Simulation summary

[HSE] C₆H₁₄O₂S₂ (space group P-1, no. 2): calculated minimum direct band gap = 5.73 eV, calculated band gap including spin-orbit coupling = 5.63 eV
[r2SCAN+U] LiAgMn₂Cl₆ (space group R3, no. 146): calculated minimum direct band gap = 4.03 eV
[HSE] rhombohedral CeOF: calculated minimum direct band gap = 3.60 eV
[HSE] CaSb4Te7 (space group P-3m1): calculated minimum direct band gap = 0.61 eV, calculated band gap including spin-orbit coupling = 0.16 eV, calculated direct gap Eg,dir with spin-orbit coupling included = 0.16 eV
[GW (G₀W₀@r2SCAN)] thortveitite-type In₂Ge₂O₇: calculated minimum direct band gap = 4.53 eV, quasiparticle renormalization factor Z at the VBM = 0.77, quasiparticle renormalization factor Z at the CBM = 0.84, calculated band gap including spin-orbit coupling = 4.53 eV, calculated direct gap Eg,dir with spin-orbit coupling included = 4.53 eV [measured: band gap = 4.43 eV]
[HSE] Ba₃Al₃As₅ (space group R-3c, no. 167): calculated minimum direct band gap = 1.99 eV, calculated band gap including spin-orbit coupling = 1.94 eV
[r²SCAN] Rb₂PdAuO₄ (space group Amm2, no. 38): calculated minimum direct band gap = 0.17 eV, calculated band gap including spin-orbit coupling = 0.15 eV
[HSE] AgGeH2F8 (space group P-1): calculated minimum direct band gap = 3.21 eV
[HSE] Sr3Cu2O5 (space group Immm): calculated minimum direct band gap = 3.28 eV
[HSE] AgMnP₂O₇ (space group P2₁/c, no. 14): calculated minimum direct band gap = 2.81 eV
[HSE] Mn₂GeCl₆ (space group C2/m, no. 12): calculated minimum direct band gap = 4.37 eV
[HSE] Y7CoI12 (space group R-3): calculated minimum direct band gap = 0.69 eV, calculated band gap including spin-orbit coupling = 0.66 eV, calculated direct gap Eg,dir with spin-orbit coupling included = 0.68 eV
[HSE] InAlCl6 (space group C2): calculated minimum direct band gap = 5.30 eV, calculated band gap including spin-orbit coupling = 5.20 eV
[r²SCAN] RbNbSi3O9 (space group P-6c2): calculated minimum direct band gap = 4.01 eV
[HSE] CuCo₂Cl₆ (space group C2/c, no. 15): calculated minimum direct band gap = 2.41 eV
[HSE] hexagonal CsMnF3 (space group P63/mmc): calculated minimum direct band gap = 5.69 eV
[r2SCAN+rVV10] C₁₄H₉BrN₂O₂ (space group P2₁, no. 4): calculated minimum direct band gap = 3.11 eV
[HSE] AgRhF6 (space group Fm-3m): calculated minimum direct band gap = 0.82 eV
[HSE] Na₃BiO₄ (space group P2/c, no. 13): calculated minimum direct band gap = 2.72 eV, calculated band gap including spin-orbit coupling = 2.61 eV, calculated direct gap Eg,dir with spin-orbit coupling included = 2.76 eV [measured: band gap = 2.61 eV (monoclinic, powder)]
[r²SCAN] Cs₅IO₆ (space group C2/m, no. 12): calculated minimum direct band gap = 2.18 eV, calculated band gap including spin-orbit coupling = 2.16 eV
[HSE] NaCaBeCl₅ (space group C2/c, no. 15): calculated minimum direct band gap = 6.81 eV, calculated band gap including spin-orbit coupling = 6.81 eV
[HSE] Tl₃V₂Cl₇ (space group Cmmm, no. 65): calculated minimum direct band gap = 2.96 eV, calculated band gap including spin-orbit coupling = 2.70 eV
[HSE] BiZnFeO₅ (space group P2₁/c, no. 14): calculated minimum direct band gap = 1.76 eV, calculated band gap including spin-orbit coupling = 1.63 eV
[HSE] CsPbTmBr₆ (space group P312, no. 149) (remark: 4f levels left out): calculated minimum direct band gap = 4.94 eV